Formula & Symmetry & Case & Functional & Remark & net magnetization [μ_B/atom] & experimental value \\
\hline
tetragonal Sr3Ru2O7 & - & - & optB88-vdW & - & 0.32 & - \\
Ag2NiSn & F-43m, cubic & using the Cu2NiSn cell parameters & PW91 & - & 0.00 & - \\
LiYMn2F8 & I422 & - & PBE+U & - & 0.00 & - \\
V2SSe3 & P3m1, trigonal & under biaxial strain of -1% in the (0001) plane & optB86b-vdW & - & 0.27 & - \\
CaCoO2 & P4/mmm & - & DFT-PBEsol & - & 0.43 & - \\
KCrO2F & P21/m, monoclinic & - & DFT-r2SCAN & - & 0.40 & - \\
Co2HfWO8 & Amm2, orthorhombic & - & DFT-PBE & not the ground state & 0.67 & - \\
NdS & Fm-3m, cubic & +1.2% uniaxial deformation along [001] & DFT-PBEsol & - & 1.83 & - \\
Ta4Fe3Ni9 & P-6m2, hexagonal & - & DFT-PBE & - & 0.09 & - \\
BaMnPBi & I4/mmm, tetragonal & -4.5% uniaxial deformation along [001] & DFT-PBE & not the ground state & 0.94 & - \\
NaMnGeO4 & Cmcm & - & PBE+U & - & 0.57 & - \\
VTaO4 & P-4m2 & - & DFT-r2SCAN & - & 0.33 & - \\
cubic BaRuO3 & - & - & PW91 & - & 0.40 & saturation moment per atom 0.16 μB (3C cubic perovskite) \\
WRhCo2 & P4/mmm, tetragonal & - & DFT-PBE & - & 0.17 & - \\
MnFeCoSi & F-43m & on the lattice of RuFeCoSi & DFT (LDA) & - & 0.96 & unstrained MnFeCoSi (quaternary Heusler, Y-type (LiMgPdSn), F-43m): saturation moment per atom 0.925 μB \\
MoFeAs8 & P-31c, trigonal & - & DFT-PBE & - & 0.00 & - \\